Computed values

compound  space group  system  method  remark  result  experiment
vanadium molybdenum chloride (VMoCl4)  P2/m  -  rev-vdW-DF2  -  unit-cell parameter a 5.551 angstrom; unit-cell parameter b 3.290 angstrom; cell length c 6.267 angstrom; mass per unit volume 4.189 g cm⁻³; mean nearest-neighbour (NN) spacing 2.447 angstrom; conventional unit cell angle β 91.24 deg  -
alpha-PbO2-type tin dioxide  Pbcn  -  GGA-PBEsol  -  G_VRH 81.57 GPa; E_VRH 213.1 GPa; VRH Poisson's ratio 0.306; vL (polycrystal) 6.461 km s⁻¹; polycrystalline transverse sound velocity 3.416 km s⁻¹  SnO2 (P42/mnm): shear modulus 101.7 GPa, Young's modulus 263 GPa (298 K), Poisson's ratio 0.29 (298 K); SnO2 (cassiterite, P42/mnm): transverse speed of sound 3.4 km/s; SnO2 (rutile, P42/mnm): longitudinal speed of sound 7.02 km/s
indium aluminum nitride (InAl2N3)  Cm  -  PBE+D4  -  calculated E_gap 1.72 eV  -
W2NbS5Se  -  sheet  GGA-PBEsol  doubtful  work function 5.57 eV  -
niobium nitride  P63mc  -  HSEsol+SOC  -  calculated E_gap 0.00 eV  NbN (Fm-3m): band gap 0 eV (a metal, no gap)
wurtzite InSb  P63mc  -  GGA-PBEsol  -  cell volume per atom 35.1 A^3/atom  InSb (F-43m): volume 34.12 Å³/atom (diffraction)
B1 magnesium oxide  -  +2.4% equibiaxial strain in (001), other strain components zero  GGA-PBE  -  E(ε) − E(0) 10.96 meV atom⁻¹; mean in-plane normal stress in the tension-positive convention 7.514 GPa  -
ScBN2  Pmm2  -  TPSS  -  conduction-band effective mass 0.53 m_0  -